First-principles data

HSE06 gives L10 NiPt (P4/mmm) (-1.2% biaxial strain in the (100) plane) a density of states within about 0.2 eV of the Fermi energy of 0.362 states/eV per atom, a spin polarization P close to the Fermi level of -40.13 %, a maximum spin magnetic moment on a single atom of 1.272 μB, an energy relative to the unstrained structure of 5.091 meV atom⁻¹ and a mean biaxial stress (tension positive) of -5.085 GPa. In the lab, unstrained Ni0.5Pt0.5 (alloy, Fm-3m) shows an ordered moment of 0.28 μB (for Ni, magnetic diffuse neutron scattering).
PBEsol+U predicts that NaLaHf2O6 (R3, No. 146) (remark: doubtful) has a hole effective mass mh* harmonically averaged over directions of 3.531 mₑ.
r2SCAN predicts that SrIr2Si2 (I4/mmm, No. 139) (uniaxially strained by +3% along [100], zero transverse strain) has a density of states within about 0.2 eV of the Fermi energy of 0.242 states/eV per atom, an energy relative to the unstrained structure of 13.89 meV atom⁻¹ and a σ (uniaxial, tension positive) of 8.190 GPa.
HSE06 gives wolframite nickel tungsten oxide (spin-parallel state) a total magnetic moment per atom of 0.33 Bohr magnetons per atom.
HSE06 predicts that ordered Zn0.25Cd0.5Hg0.25S (I-42m, No. 121) has a calculated minimum direct band gap of 1.863 eV and a median of the energy distribution of optical transitions of 6.878 eV.
r2SCAN predicts that BaNiPb2 (Cmcm) (+0.5% uniaxial strain along [100]) has a unit-cell parameter a of 4.980 Å, a unit cell dimension b of 18.87 Å, a lattice constant c of 4.835 Å, a theoretical density of 8.924 g cm⁻³, an average nearest-neighbor distance of 2.869 Å and a shortest Ba–X distance (X in the first shell) of 3.624 Å.
r2SCAN gives Sr2SnO4 (P42/ncm) (+2.4% biaxial strain in the (001) plane) a unit-cell parameter a of 5.919 Å, a lattice constant c of 12.30 Å, a theoretical density of 5.518 g cm⁻³, an average nearest-neighbor distance of 2.165 Å, a shortest O–X distance (X in the first shell) of 2.040 Å and a longest O–neighbour distance in the first coordination sphere of 2.122 Å.
HSE06 gives ordered In0.5Ga0.5BN2 (P3m1, No. 156) a calculated minimum direct band gap of 1.910 eV and a median of the energy distribution of optical transitions of 9.790 eV.
MS-B86bl predicts that YbNi2As2 (I4/mmm, No. 139) (ε_biax = -1% in the (100) plane) has a density of states within about 0.2 eV of the Fermi energy of 0.445 states/eV per atom, an energy relative to the unstrained structure of 2.146 meV atom⁻¹ and a mean biaxial stress (tension positive) of -2.203 GPa.
r2SCAN gives Si4CSn3 (R3m, No. 160) (2 GPa) a relative change in volume ΔV/V0 of -2.663 %.
r2SCAN predicts that ordered Sc2MnFeSi1.5Ge0.5 (Pm, No. 6) has a V/N of 16.3 Å³/atom.
WC gives Ca2LaYMg4Si4 (C2/m, No. 12) (remark: doubtful: it includes the strain energy of another functional's geometry) an enthalpy of formation of -0.45 eV/atom.
mBJ predicts that CuBS2 (P21, No. 4) (+1.5% [001] uniaxial strain) has a calculated band gap of 1.49 eV. In experiments on CuBS2 (I-42d), the optical gap is 3.61 eV (at an unstated temperature, by diffuse reflectance, on a powder).
LDA predicts that Hf3Zr2MnGaSb2 (Amm2) (spins ferromagnetic) has a total magnetic moment per atom of 0.36 Bohr magnetons per atom.
PET-MAD-S 1.6 (machine-learned potential) gives Ta3Y2S6 (R32, No. 155) a lowest q = 0 optical phonon frequency ν_opt (minus sign if imaginary) of 124.5 cm⁻¹.
Stillinger-Weber (force field) predicts that Zn7S5SeTe (R3m, No. 160) has a V/N of 21.7 Å³/atom.
LDA gives C12H32N2Se9 (C2) (remark: doubtful: it includes the strain energy of another functional's geometry) an enthalpy of formation of -0.12 eV/atom.
HSE06 predicts that La2RhIn4Si2 (I4/mmm) has a calculated band gap of 0.00 eV.
SevenNet-l3i5 (machine-learned potential) predicts that Ba2LaTaO6 (R-3, No. 148) (ε_biax = -1.5% in the (11-20) plane) (remark: doubtful: the cells may differ in a second way, such as a distortion that only some of them made, so their differences needn't come from the stated change) has an energy relative to the unstrained structure of 3.527 meV atom⁻¹ and a mean biaxial stress (tension positive) of -2.713 GPa.
HSE06 predicts that low cristobalite (silicon(IV) oxide) (under +4.5% shear between [001] and [110]) has a calculated band gap of 7.34 eV. When unstrained SiO2 (phase not stated) is measured, the band gap is 9.0 eV (indirect).
SG4 predicts that copper aluminum selenide (Pmn21, No. 31) has a V/N of 21.4 Å³/atom. In experiments on CuAlSe2 (I-42d), the volume is 21.54 Å³/atom (diffraction).
PBEsol predicts that BaZrPbO5 (C2/c, No. 15) (ε_biax = -1% in the (100) plane) has a conduction-band effective mass of 0.35 mₑ.
optB88-vdW predicts that ordered TlGaSe0.5Te1.5 (Fmm2, No. 42) (remark: doubtful: it includes the strain energy of another functional's geometry) has an enthalpy of formation of -0.40 eV/atom.
rVV10 gives InBiSe2 (R3m, No. 160) (+1.5% [1-100] uniaxial strain) (remark: doubtful: the gap is so narrow that the bands may be inverted) a hole effective mass mh* harmonically averaged over directions of 0.121 mₑ.